Calculated properties

[DSH] Rb3GaH6 [Fm-3m]: calculated smallest direct gap = 4.746 eV
[hybrid DFT (HSE06)] monoclinic dimagnesium tricarbide [C2/m], (100) plane strained biaxially by +3%: calculated smallest direct gap = 2.636 eV, strain energy E_s = 7.738 meV atom⁻¹, mean in-plane normal stress in the tension-positive convention = 3.600 GPa
[GW (G0W0 from r2SCAN)] rhombohedral cuprous cyanide [R3m], fixed AgCN cell: calculated smallest direct gap = 4.881 eV
[ωB97X] cubic potassium auride [Fm-3m]: calculated smallest direct gap = 6.494 eV
[PBE0] rhombohedral indium(II) sulfide [R-3m]: calculated smallest direct gap = 2.223 eV; vs measured: InS (Pnnm): smallest direct gap = 2.45 eV (single crystal, 290 K, electroreflectance)
[TASK] trigonal Cd4Hg2STe5 [P3m1]: calculated smallest direct gap = 0.197 eV
[HSE06+D3(BJ)] monoclinic HfSnS4 [C2/m]: calculated smallest direct gap = 1.467 eV
[hybrid DFT (HSE06)] rhombohedral Mg2Cd3S4Se [R3m], (10-10) plane strained biaxially by -1.5%: calculated smallest direct gap = 2.111 eV, strain energy E_s = 2.965 meV atom⁻¹, mean in-plane normal stress in the tension-positive convention = -1.260 GPa
[DD-RSH-CAM] monoclinic Cs2K2Cd2Te3Se [C2]: calculated smallest direct gap = 1.958 eV
[AM05] B-V2O5 [C2/c]: calculated smallest direct gap = 1.509 eV; vs measured: V2O5 (Pmmn): smallest direct gap = 2.3 eV (powder, diffuse reflectance)
[evGW@r2SCAN] trigonal GeSi2 [P-3m1], (0001) plane strained biaxially by -0.5%: calculated smallest direct gap = 2.161 eV
[hybrid DFT (HSE06)] monoclinic KTlS5 [Cm], fixed RbTlS5 cell: calculated smallest direct gap = 2.709 eV
[hybrid DFT (HSE06)] Sr2ZnO3 [Immm]: calculated smallest direct gap = 2.490 eV
[AM05] In3Ga2As5 [R3m], +1.5% biaxial strain in the (0001) plane (remark: doubtful: the gap is so narrow that the bands may be crossed or inverted): calculated smallest direct gap = 0.028 eV
[DFT-PBEsol] rhombohedral Ga3BP4 [R3m]: calculated smallest direct gap = 0.738 eV
[HSE12s] tetragonal Ga4NPAs2 [P-42m] (remark: doubtful): calculated smallest direct gap = 0.436 eV
[PBEsol+D3(BJ)] rhombohedral Cs2RbMg3H9 [R-3m]: calculated smallest direct gap = 3.252 eV
[PBE0] orthorhombic ordered In0.25Al0.75Sb [Pmm2], uniaxially strained by -0.8% along [100]: calculated smallest direct gap = 2.303 eV
[DFT-PBEsol] ZnCdSn2P2As2 [C2] (remark: doubtful: the gap is so narrow that the bands may be crossed or inverted): calculated smallest direct gap = 0.084 eV
[r2SCAN+D3(BJ)] cubic Ba2CaH6 [Fm-3m]: calculated smallest direct gap = 2.809 eV
[hybrid DFT (HSE06)] monoclinic tin(II) fluoride [C2/m]: calculated smallest direct gap = 3.254 eV
[hybrid DFT (HSE06)] hexagonal NaBC [P6_3/mmc]: calculated smallest direct gap = 1.996 eV, median optical transition energy E_med = 4.422 eV
[HSEsol] rhombohedral Ca3Ta2O8 [R-3m]: calculated smallest direct gap = 5.558 eV
[DD-RSH-CAM] rhombohedral cadmium metagermanate [R-3], fixed ZnGeO3 cell: calculated smallest direct gap = 6.143 eV
[DFT-PBEsol] monoclinic ordered GeS0.5Te0.5 [Cm], (001) plane strained biaxially by +0.5%: calculated smallest direct gap = 0.438 eV
[r2SCAN+rVV10] monoclinic TlCdFBr2 [P2_1/m]: calculated smallest direct gap = 3.692 eV
[r2SCAN+D3(BJ)] orthorhombic YSeI [Pmmn]: calculated smallest direct gap = 2.621 eV
[GW (G0W0 from r2SCAN)] orthorhombic aluminium sulphide [Pbcn], fixed Ga2S3 cell: calculated smallest direct gap = 3.941 eV; vs measured: unstrained Al2S3 (P61): band gap = 4.1 eV
[HSE06+D3(BJ)] β-gallium(II) selenide, under 0.5 GPa: calculated smallest direct gap = 1.886 eV; vs measured: GaSe (P63/mmc) at ambient pressure: smallest direct gap = 1.97 eV (powder, diffuse reflectance)
[hybrid DFT (HSE06)] rhombohedral ordered SrTe0.25Se0.75 [R-3m]: calculated smallest direct gap = 3.162 eV
[DD-r2SCANH] trigonal AlSiCN [P3m1], uniaxially strained by -0.8% along [11-20]: calculated smallest direct gap = 5.928 eV
[TASK] ZnAlNO [Pmc21]: calculated smallest direct gap = 3.804 eV